Calculations on Ge3Sn3N8 in R-3m with PET-OMAD-S (machine-learned potential) yield a G_VRH of 120.9 GPa, an E_VRH of 302.1 GPa, an elastic constant C11 of 393.0 GPa, an elastic constant C12 of 113.6 GPa, an elastic constant C13 of 91.48 GPa and an elastic constant C33 of 429.4 GPa.
With DFT (PBEsol), we obtain for the (010) orthorhombic PdNiGeSi surface in Pmc21 (slab thickness = 17.7 Å) an average nearest-neighbor distance of 2.351 Å, a film thickness measured between the outermost atomic centers of 16.54 Å and a minimum distance between any two atoms of 2.286 Å.
Calculations on the (110) c-boron monoarsenide surface (slab thickness = 15.3 Å) with DFT (PBEsol) yield a theoretical minimum direct energy gap of 1.370 eV. In experiments on bulk BAs (zinc blende, F-43m), the smallest direct gap is 4.12 eV (300 K, spectroscopic ellipsometry).
Calculations on HfTiN2 in P-3m1 with RPBE yield a DOS within ~0.2 eV of EF of 0.394 states/eV per atom and a Fermi-surface average of vF of 4.465 10⁵ m/s.
With DFT (PBE), we obtain for the (100) surface plane of monoclinic TiW intermetallic in P21/m (slab thickness = 8.2 Å) an average nearest-neighbor distance of 2.644 Å, a film thickness measured between the outermost atomic centers of 7.254 Å and a minimum distance between any two atoms of 2.588 Å.
Calculations on the (110) surface of IrCuAl2 in Cmme (4.3 Å film) with DFT (PBE) yield a surface energy σ of 1.58 J m-2.
With r2SCAN meta-GGA, we obtain for W substituting for Hf in HfTi4N5 in R-3m (1 in 4) (remark: doubtful) a substitution energy of 3.38 eV.
Calculations on Hg3Zn3Te5Se in P31m with DFT (PBE) yield an enthalpy of formation of -0.40 eV/atom.
Calculations on monoclinic Ta2MoReS4Te4 in Pm with DFT (PBEsol) yield a theoretical band-gap energy of 0.00 eV.
Calculations on fluorite-type cobalt disilicide in Fm-3m with DFT (PBE) yield a K0 of 180 GPa. In the lab, CoSi2 (Fm-3m) shows a bulk modulus of 158 GPa (298 K, 660 A film on Si(100), from fitted C11 and C12, Brillouin scattering).
Calculations on CuPt-ordered InGaSb2 in R3m with PET-MAD-S 1.6 (machine-learned potential) yield a cell volume per atom of 32.0 Å³ per atom.
Calculations on trigonal AlInGaB3N3P3 in P3 with DFT (PBE) yield an orientationally averaged effective hole mass (harmonic average) of 0.426 m_0, a highest phonon frequency at q = 0 for the cell used in the calculation of 854.4 cm^-1 and a mixing energy relative to Al2GaB3N3P3 and In2GaB3N3P3 in the P31m structure of -7.527 meV per atom.
With TASK, we obtain for monoclinic HfGeSi2O8 in C2 a theoretical largest Eg near the Fermi energy of 3.844 eV and a theoretical HOMO-LUMO gap of 3.844 eV.
With GLLB-SC, we obtain for trigonal cadmium zinc sulfide CdZnS2 in P3m1 a theoretical minimum direct energy gap of 2.641 eV.
Calculations on a P_S center (site 2 of 3) in trigonal Mg2Zn4S3Te3 in P3m1 (1-in-9 replacement) with PBEsol+D3 (remark: doubtful) yield a total magnetization of the cell of 0.221 Bohr magnetons and a maximum local spin moment of 0.043 Bohr magnetons.
With PBEsol+U, we obtain for a Va_Ti (q = 0) center in orthorhombic strontium titanium trioxide in Amm2 (30-atom supercell) a total magnetization of the cell of 4 Bohr magnetons and a maximum local spin moment of 0.414 Bohr magnetons.
Calculations on monoclinic zirconium titanium tin telluride ZrTi2SnTe8 in P2/m with PBE+D3(BJ) yield a cell volume per atom of 28.1 Å³ per atom.
With DFT-LDA, we obtain for the (100) tetragonal potassium acid fluoride surface (slab thickness = 14.0 Å) (remark: doubtful: it includes the strain energy of another functional's geometry) a surface energy σ of 0.37 J m-2.
With r2SCAN meta-GGA, we obtain for hexagonal tungsten titanium silicide WTiSi2 in P-6m2 an a of 2.961 Å and a c-axis lattice parameter of 7.812 Å.
Calculations on a Va_Nb (q = 0) center (site 5 of 5) in orthorhombic niobium molybdenum nitride Nb7MoN8 in Pmm2 (32-atom host supercell, chemical potentials taken from the elemental phases) with DFT (PBEsol) yield an E_f of 2.43 eV.
Calculations on orthorhombic NbMo intermetallic in Cmmm with DFT (PBEsol) yield an a of 3.194 Å, a b of 4.544 Å, a c-axis lattice parameter of 4.478 Å, a crystallographic density Dx of 9.648 g/cm³, an average nearest-neighbor distance of 2.750 Å and a minimum distance between any two atoms of 2.750 Å.
Calculations on a Ga_Ge center in rhombohedral Ge3Si3N8 in R3 (1-in-6 replacement) with r2SCAN meta-GGA yield an a of 9.387 Å, a c-axis lattice parameter of 5.761 Å, an average bond length at the dopant site (4 nearest neighbors) of 1.894 Å and a per-atom volume change ΔV/V0 of 0.854 %.
With DFT (PBE), we obtain for a Va_Al (q = 0) center (site 1 of 4) in monoclinic gallium aluminum antimonide GaAl4Sb5 in Cm (30-atom supercell) (remark: doubtful) a total magnetization of the cell of 0.940 Bohr magnetons and a maximum local spin moment of 0.116 Bohr magnetons.
With DFT (PBE), we obtain for a Sn_Hf (q = 0) center in orthorhombic hafnium tin oxide HfSnO4 in Cmmm (24-atom host supercell, chemical potentials taken from the elemental phases) (remark: doubtful) an E_f of 5.85 eV.